Simulation summary

1. ordered PbS₀.₂₅Se₀.₇₅ (I4/mmm), +2.25% uniaxial strain along [001]: PET-OMAD-S (machine-learned potential) volume 28 Å³ per atom
2. Ag1 Co4 Cu3 (I4/mmm): revPBE density of states within about 0.2 eV of the Fermi level 0.946 states/eV per atom, spin polarisation near the Fermi level -69.06 %, largest spin moment on one atom 1.776 μB
3. BaAuInAs2 (P3m1), -3% uniaxial strain along [0001]: MACE-MPA-0 (machine-learned potential) (remark: without LO-TO splitting) highest zone-center phonon 171 cm⁻¹
4. Cs2SnPbCl6 (P4/mmm), -2% biaxial strain in the (001) plane: PET-MAD-S 1.6+D3(BJ) (machine-learned potential) energy relative to the unstrained cell 5.851 meV/atom, mean in-plane stress, positive in tension -1.424 GPa
5. pyrite-type CdSe₂ (Pa3̄): PBE volume 26 Å³ per atom
6. InAlZnO4 (R3m): PBE lattice constant a 3.295 Å, lattice constant c 25.96 Å, density 5.537 g/cm³, mean distance to the nearest neighbour 1.969 Å, shortest distance from Al to its first shell of neighbours 1.894 Å, longest distance from Al to its first shell of neighbours 1.902 Å
7. alpha-cristobalite SiO2 (P41212), +2.4% biaxial strain in the (001) plane: PBE lattice constant a 5.214 Å, lattice constant c 7.163 Å, density 2.050 g/cm³, mean distance to the nearest neighbour 1.624 Å, shortest distance from Si to its first shell of neighbours 1.624 Å, longest distance from Si to its first shell of neighbours 1.625 Å; vs experimental value: unstrained SiO2 (cristobalite, P41212): density 2.3 g/cm³ (listed as specific gravity); unstrained SiO2 (α-cristobalite, P41212): a = 4.969, c = 6.926 Å (303 K)
8. Pd1 S4 Ti1 (P2/m), on the lattice of HfPdS4: rVV10 shear modulus (Hill average) 16.68 GPa, Young's modulus (Hill average) 41.05 GPa, Poisson's ratio (Hill average) 0.231
9. Al1 N3 Sc2 (C2/m): PBE hole mass (harmonic mean over directions) 0.400 m_e
10. Heusler NiCo₂Ge (Fm3̄m): RPBE theoretical band gap 0.0 eV
11. Al1 O6 Sc3 (R3): AM05 theoretical smallest direct gap 4.503 eV
12. Hf1 N8 Si5 (Pm): PBEsol (remark: doubtful: it includes the strain energy of another functional's geometry) formation energy -1.2 eV per atom
13. Bi2 Te3 (R3̄m): PBE+D3(BJ) theoretical smallest direct gap 0.250 eV; vs experimental value: smallest direct gap 0.18 eV
14. ScInY2O6 (R3): SevenNet-l3i5+D3(BJ) (machine-learned potential) volume 13 Å³ per atom
15. Mo3 Se1 Ta1 Te7, two-dimensional (2D) nanosheet: r2SCAN (remark: doubtful) work function 4.6 eV
16. Cl1 Cs2 F1 (R3̄m), +1.2% biaxial strain in the (0001) plane: PBE+D3 volume 36 Å³ per atom
17. B3 BeS: r2SCAN+D4 volume 14 Å³ per atom
18. CsKHCl (P4mm), +1.2% uniaxial strain along [001]: optB88-vdW electron effective mass 0.86 electron masses
19. α-AgF₂, -1% uniaxial strain along [100]: r2SCAN+D3(BJ) density of states within about 0.4 eV of the Fermi level 0.525 states/eV per atom, energy relative to the unstrained cell 0.199 meV/atom, uniaxial stress, positive in tension -0.403 GPa
20. S3 W1 (P4/ncc): SevenNet-l3i5 (machine-learned potential) (remark: doubtful: it includes the strain energy of another functional's geometry) energy relative to the P4/nmm structure -124.3 meV/atom
21. hexagonal-diamond Ge (P6₃/mmc), started as lonsdaleite: GFN1-xTB (tight binding) bulk modulus 70 GPa; vs experimental value: Ge (diamond, Fd-3m): bulk modulus 77.2 GPa (298 K)
22. As1 Nb1 Si1 (P4/nmm): PBE lowest optical phonon at the zone centre (negative if imaginary) 100.5 cm⁻¹
23. Mg1 N2 Si1 (R3m): GW (G0W0@PBE) theoretical smallest direct gap 3.003 eV; vs experimental value: Mg1 N2 Si1 (Pna21): smallest direct gap 6.35 eV (film, optical transmittance)
24. Al1 Si2 Y2 (Immm), +3% uniaxial strain along [010]: r2SCAN longest distance from Al to its first shell of neighbours 2.649 Å, mean transverse strain -0.736 %